Calculations on Cs2LiScCl6 (Fm-3m) with r2SCAN+rVV10 yield a shear modulus of 16 GPa and a Young's modulus of 40 GPa.

Calculations on LiTa3Os4 (Im-3m) with r2SCAN yield a magnetic moment of 0.0 μB per atom.

With r2SCAN+rVV10, we obtain for Bi2GeTe4 (R-3m) a volume of 32 Å³ per atom. In the lab, it shows a volume of 29.61 Å³/atom (diffraction).

With r2SCAN, we obtain for Ba6Lu2Al4O15 (P2/c) a volume of 15 Å³ per atom.

With r2SCAN, we obtain for LaRu2B2 (Fddd) a density of 7.97 g/cm³, an energy above competing phases of -65 meV/atom, a cohesive energy of 6.36 eV/atom and a states at Fermi level of 0.38 per eV per atom.

With RPBE, we obtain for LiThCu4 (F-43m) (slab: large) an adsorption energy of C by RPBE of 1.75 eV.

With r2SCAN, we obtain for NaSrPaZrO6 (R3) a formation energy of -3.4 eV per atom.

With HSE06, we obtain for Mn2Ge3O8 (P4332) a calculated least direct gap of 3.78 eV, a density of 5.15 g/cm³ and an energy above competing phases of 11 meV/atom.